SCAN+rVV10 predicts that HfCdN2 (space group R-3m, no. 166) has a calculated band gap of 2.08 eV. HSE06 predicts that InSc2Zn (space group Pmmm, no. 47) has a volume of 20.5 Å³/atom. r²SCAN+rVV10 predicts that Mn2TiS6 (space group P-3m1, no. 164) has a largest spin moment on one atom of 3.133 μB. LMBJ gives InAl2GaAs2Sb2 (space group Pm) a mean electron mass of 0.12 m_e. vdW-DF3-opt2 predicts that GaPt6Ge (space group I-42m, no. 121) has a volume of 15.2 Å³/atom. PET-OMAD-S (machine-learned potential) gives CaGeP2 (space group I-42d, no. 122) an energy of formation of -0.53 eV/atom. r²SCAN+SOC predicts that TaTi3Ge2 (space group P-3m1, no. 164) has a density of states within about 0.2 eV of the Fermi level of 0.569 states/eV per atom. PBEsol gives AlEuSr2 (space group P4mm, no. 99) a net moment of 1.82 μB/atom. PBEsol gives Cr2MnMo3V6 (space group Cmmm, no. 65) (+2.4% uniaxial strain along [010]) (remark: without LO-TO splitting) a top optical phonon of 338 cm-1. SCAN predicts that δ-Al3Pd2 (+2% biaxial strain in the (11-20) plane) has a calculated band gap of 0.00 eV. When CdSO4 (Pmn21) is measured, the volume is 12.12 Å³/atom (diffraction). r²SCAN gives α-cadmium sulphate a volume of 12.2 Å³/atom. PBEsol predicts that tungsten phosphide (space group I4_1md, no. 109) has a density of states within about 0.2 eV of the Fermi level of 0.530 states/eV per atom, a mean Fermi velocity of 4.826 10⁵ m/s, a Drude plasma energy (mean over directions) of 5.112 eV, a Drude plasma energy (in the basal plane) of 4.986 eV, a Drude plasma energy (along c) of 5.355 eV and a resistivity times mean free path, ρλ (mean over directions) of 10.19 10⁻¹⁶ Ω m².